{"compound": "Na2PtO2", "space_group": "Immm", "system": "+0.5% axial strain in the [001] direction", "method": "PET-OMAD-S (machine-learned potential)", "volume [Å³/atom]": 13.7, "observed": "unstrained Na2PtO2 (Immm): volume = 13.71 Å³/atom (diffraction)"}
{"compound": "PtNiGeSi", "space_group": "Pmn21", "method": "PET-OMat-S (machine-learned potential)", "volume [Å³/atom]": 14.6}
{"compound": "Zr2NiAuIn", "space_group": "Cmmm", "method": "GGA-PBE", "remark": "doubtful: it includes the strain energy of another functional's geometry", "formation energy [eV/atom]": -0.52}
{"compound": "AlB3N4", "space_group": "Pmm2", "method": "GFN1-xTB (tight binding)", "remark": "doubtful: it relaxed to a cell whose proportions differ from the given one's by over 8%", "mean electron effective mass [m_e]": 1.39}